DFT results

compound & space group & system & theory & volume [Å³/atom] & observed \\
\hline
vaterite calcium carbonate (Ama2 model) & - & at 2.5 GPa & LDA & 11 & CaCO3 (Ama2) at ambient pressure: volume = 12.22 Å³/atom (diffraction) \\
β-elemental tin & - & - & PBEsol & 27 & volume = 27.05 Å³/atom (diffraction) \\
Sn$_4$C$_3$Ge & P3m1 & -0.75% uniaxial strain along [0001] & rev-vdW-DF2 & 19 & - \\
rutile titanium(IV) oxide & P4$_2$/mnm & - & PET-OMat-S+D3(BJ) (machine-learned potential) & 11 & volume = 10.38 Å³/atom (diffraction) \\
ZrPdSi$_2$ & Pmn2$_1$ & -1% uniaxial strain along [001] & PBEsol & 15 & - \\
Ni4N & P-43m & +2% biaxial strain in the (001) plane & PBE & 11 & - \\
Hf$_2$ZrNbO$_8$ & Pmm2 & -1.2% biaxial strain in the (010) plane & LDA & 10 & - \\
GaAl$_2$PAs$_2$ & P3m1 & +1% uniaxial strain along [0001] & PBE & 23 & - \\
Ca$_3$Au$_8$ & Im-3m & - & PBEsol & 22 & - \\
Ba$_3$SeTe$_2$ & P-6m2 & - & PBEsol & 40 & - \\
BaPt$_5$ & P6/mmm & +0.75% biaxial strain in the (0001) plane & SevenNet-0 (machine-learned potential) & 20 & - \\
Ca$_2$TiSnO$_6$ & P4mm & - & rVV10 & 14 & - \\
TaNbSe$_3$ & P2$_1$/m & -3% uniaxial strain along [010] & PBE & 20 & - \\
Cs2MgF4 & I4/mmm & at 2 GPa & MACE-MPA-0 (machine-learned potential) & 18 & - \\
cubic barium metatitanate & - & - & SevenNet-l3i5 (machine-learned potential) & 13 & volume = 12.89 Å³/atom (diffraction) \\
Ba$_2$SrHf$_3$O$_9$ & P4/mmm & - & PBE & 15 & - \\
Rb$_3$PBr$_6$ & Fm-3m & at 1 GPa & PBE & 37 & - \\
monoclinic NiTi & - & - & PET-OMat-S (machine-learned potential) & 14 & volume = 13.70 Å³/atom (diffraction) \\
YNi$_4$Si$_2$ & P4$_2$/mnm & - & PBE & 13 & - \\
Au3Ag2In2Sn3 & C2/m & - & PBEsol & 23 & - \\
CdI2-type titanium(IV) telluride & - & at 2 GPa & optB88-vdW & 27 & TiTe2 (P-3m1) at ambient pressure: volume = 26.76 Å³/atom (diffraction) \\
ordered Ga$_{0.75}$Al$_{0.25}$Sb & R3m & - & PET-OMat-S (machine-learned potential) & 30 & - \\
Mn$_3$Sn & P6$_3$/mmc & spins alternating (0001) planes & PBEsol & 13 & - \\
LiBaBi & P-6m2 & - & PW91 & 34 & - \\